HSE06 gives C13H12Cl2O5 [P21, No. 4] a calculated smallest valence-to-conduction band separation at the same k-point of 3.83 eV and a calculated band gap including spin-orbit coupling of 3.83 eV.

r2SCAN shifted to the HSE06 gap predicts that rubidium hexatitanate [C2/m, No. 12] has an optical absorption edge at 1 μm⁻¹ (direct transitions only) of 4.50 eV, a calculated excess of the optical onset over the energy gap of 0.15 eV, an optical absorption edge at 10 μm⁻¹ (direct transitions only) of 4.68 eV, an α_direct at λ = 589 nm of 0.00 per μm and a η_max of an ideal 0.5 μm thick solar cell (direct transitions only) of 0.0 %.

r2SCAN predicts that lithium barium orthosilicate [P63cm, No. 185] has a mean atomic volume of 12.5 A^3/atom. When it is measured, the volume is 12.55 Å³/atom (298 K, diffraction).

r2SCAN+U+rVV10 predicts that FeBrCl2 [Imma, No. 74] has a density-of-states mass of conduction electrons of 6.6 m_0, an effective DOS N_c (T = 300 K) of 4.2e+20 per cm³, an energy separation to the next conduction band of the same spin of 0.18 eV, a m_h of 1.2 m_0, a m_dh* of 2.8 m_0 and a N_v at 300 K of 1.2e+20 per cm³.

r2SCAN gives half-Heusler ScPdSb a mean atomic volume of 21.3 A^3/atom.

r2SCAN+rVV10 shifted to the HSE06 gap predicts that CsZnI3 [Cmc21] has a refractive index extrapolated to infinite wavelength of 1.95, an ion-clamped dielectric constant of 3.81, a refractive index at a wavelength of 589 nm of 2.01, a static electronic birefringence of 0.065, an optical birefringence at 589 nm of 0.077 and a V-number of 21.

r2SCAN gives AgCd2AlS4 [I-42m] a mean atomic volume of 23.3 A^3/atom.

r2SCAN predicts that GaAl2C [R-3m, No. 166] has a mean atomic volume of 14.7 A^3/atom.